Within GGA-PBEsol, Ni2PtCuAl2 in P-4m2 (at 10 GPa) is found to have a density of states within about 0.2 eV of the Fermi level of 0.587 states/eV per atom. ZrTi3N4 in C2/m (+0.75% uniaxial strain along [001]) was studied in GGA-PBE, where its density of states within about 0.2 eV of the Fermi level equals 0.420 states/eV per atom, its energy relative to the unstrained cell equals 0.610 meV/atom and its uniaxial stress, positive in tension equals 2.659 GPa. tetragonal C1 I4 Pb4 in I4/mmm, #139 was studied in r²SCAN, where its density of states within about 0.2 eV of the Fermi level equals 0.325 states/eV per atom. ReTe2 in P63/mmc was studied in SCAN, where its density of states within about 0.2 eV of the Fermi level equals 0.778 states/eV per atom. cubic manganese platinum silver germanide MnPtAgGe in F-43m, #216 was studied in r2SCAN+rVV10, where its density of states within about 0.2 eV of the Fermi level equals 0.310 states/eV per atom, its mean Fermi velocity equals 7.119 10⁵ m/s, its spin polarisation near the Fermi level equals -2.13 % and its largest spin moment on one atom equals 4.078 μB. orthorhombic intermetallic YZnIn in Imma, #74 (-3% uniaxial strain along [010]) was studied in revPBE, where its density of states within about 0.2 eV of the Fermi level equals 0.855 states/eV per atom, its energy relative to the unstrained cell equals 6.128 meV/atom and its uniaxial stress, positive in tension equals -2.991 GPa. orthorhombic Ge2 Nb1 Si2 Ti3 in Pmmm, #47 was studied in GGA-PBEsol (remark: doubtful: the k-mesh, or the interpolation on it, may be too coarse), where its density of states within about 0.2 eV of the Fermi level equals 0.613 states/eV per atom. Within SCAN, monoclinic Ge1 Pd2 Si1 in P2_1, #4 (+2.4% biaxial strain in the (001) plane) is found to have a density of states within about 0.2 eV of the Fermi level of 0.322 states/eV per atom. In the lab, Ni (Fm-3m) shows an ordered moment of 0.6 μB (for Ni, reduced to saturation at 0 K). fcc nickel was studied in r²SCAN, where its density of states within about 0.2 eV of the Fermi level equals 1.258 states/eV per atom, its mean Fermi velocity equals 3.468 10⁵ m/s, its spin polarisation near the Fermi level equals -77.79 % and its largest spin moment on one atom equals 0.769 μB. Within r²SCAN, tetragonal cesium copper sulfide CsCu4S3 in P4/mmm, #123 (on the lattice of RbCu4S3) is found to have a density of states within about 0.2 eV of the Fermi level of 0.475 states/eV per atom. Within WC, a two-dimensional (2D) nanosheet of titanium trichloride is found to have a density of states within about 0.2 eV of the Fermi level of 0.858 states/eV per atom, a spin polarisation near the Fermi level of 100 % and a largest spin moment on one atom of 0.774 μB. Within rev-vdW-DF2, rhombohedral Ge1 In2 Sn1 Te5 in R3m, #160 is found to have a density of states within about 0.2 eV of the Fermi level of 0.308 states/eV per atom. Within GGA-PBEsol, trigonal C1 Hf1 N2 W2 in P3m1, #156 (at 3 GPa) is found to have a density of states within about 0.2 eV of the Fermi level of 0.428 states/eV per atom. Within GGA-PBE, tetragonal intermetallic MnFeAl2 in P4/mmm, #123 is found to have a density of states within about 0.2 eV of the Fermi level of 0.771 states/eV per atom, a mean Fermi velocity of 2.706 10⁵ m/s, a spin polarisation near the Fermi level of -60.48 % and a largest spin moment on one atom of 2.246 μB. tetragonal barium nickel bismuth oxide BaNi2Bi2O in P4/mmm, #123 was studied in LAK (remark: doubtful), where its density of states within about 0.2 eV of the Fermi level equals 0.565 states/eV per atom. Within r²SCAN, tetragonal intermetallic CaIn2Sn in P4/mmm, #123 is found to have a density of states within about 0.2 eV of the Fermi level of 0.458 states/eV per atom. Within GGA-PBE, cubic intermetallic LiAg in Pm-3m, #221 (on the lattice of LiPt) is found to have a density of states within about 0.2 eV of the Fermi level of 0.283 states/eV per atom, a shear modulus (Hill average) of 32.96 GPa, a Young's modulus (Hill average) of 89.90 GPa, an elastic constant C11 of 132.8 GPa, an elastic constant C12 of 98.36 GPa and an elastic constant C44 of 50.78 GPa. BaCuP in P63/mmc was studied in r²SCAN, where its density of states within about 0.2 eV of the Fermi level equals 0.142 states/eV per atom. trigonal Mo1 S3 Se1 V1 in P3m1, #156 (+1.5% uniaxial strain along [1-100], other dimensions held) was studied in vdW-DF2, where its density of states within about 0.2 eV of the Fermi level equals 0.180 states/eV per atom, its spin polarisation near the Fermi level equals -52.16 % and its largest spin moment on one atom equals 0.942 μB. tetragonal titanium mercury carbide Ti2HgC2 in P4mm, #99 (-1.5% uniaxial strain along [110]) was studied in GGA-PBEsol, where its density of states within about 0.2 eV of the Fermi level equals 0.270 states/eV per atom. Within r²SCAN, cubic intermetallic CaPb3 in Pm-3m, #221 (remark: doubtful) is found to have a density of states within about 0.2 eV of the Fermi level of 0.481 states/eV per atom and a mean Fermi velocity of 4.928 10⁵ m/s. Within LDA, hexagonal zinc silicon nitride in P-6m2, #187 (at 6 GPa) is found to have a density of states within about 0.2 eV of the Fermi level of 0.357 states/eV per atom and a mean Fermi velocity of 3.926 10⁵ m/s. Within PBE+D3(BJ), rhombohedral Ga1 Sb3 Se4 Te2 in R3m, #160 (remark: doubtful) is found to have a density of states within about 0.2 eV of the Fermi level of 0.083 states/eV per atom. Within optB88-vdW, WNbS3Se in P3m1 is found to have a density of states within about 0.2 eV of the Fermi level of 0.468 states/eV per atom. Within GGA-PBEsol, trigonal C1 N1 Nb2 in P3m1, #156 (-1.5% biaxial strain in the (0001) plane) is found to have a density of states within about 0.2 eV of the Fermi level of 0.629 states/eV per atom and a mean in-plane stress, positive in tension of -1.902 GPa. Within LDA+U, K2NiF4-type Sr2CrO4 is found to have a density of states within about 0.2 eV of the Fermi level of 0.301 states/eV per atom, a spin polarisation near the Fermi level of 99.95 % and a largest spin moment on one atom of 2.078 μB. Within r²SCAN, hexagonal tungsten carbide in P-6m2, #187 (+0.5% biaxial strain in the (0001) plane) is found to have a density of states within about 0.2 eV of the Fermi level of 0.135 states/eV per atom, an energy relative to the unstrained cell of 1.451 meV/atom and a mean in-plane stress, positive in tension of 4.461 GPa. Within GGA-PBE, monoclinic intermetallic NbVW2 in P2/m, #10 is found to have a density of states within about 0.2 eV of the Fermi level of 0.786 states/eV per atom. TiSnS2Se2 in P2/m (-2% biaxial strain in the (100) plane) was studied in optB88-vdW, where its density of states within about 0.2 eV of the Fermi level equals 0.248 states/eV per atom, its energy relative to the unstrained cell equals 7.166 meV/atom and its mean in-plane stress, positive in tension equals -2.364 GPa. Within rev-vdW-DF2, hexagonal B1 Ga2 N4 Sb1 in P-6m2, #187 is found to have a density of states within about 0.2 eV of the Fermi level of 0.239 states/eV per atom. orthorhombic C1 N3 Ti4 in Cmmm, #65 (-0.5% biaxial strain in the (100) plane) was studied in TPSS, where its density of states within about 0.2 eV of the Fermi level equals 0.360 states/eV per atom. hexagonal hafnium vanadium nitride HfVN2 in P-6m2, #187 was studied in optB88-vdW, where its density of states within about 0.2 eV of the Fermi level equals 0.474 states/eV per atom and its mean Fermi velocity equals 3.077 10⁵ m/s.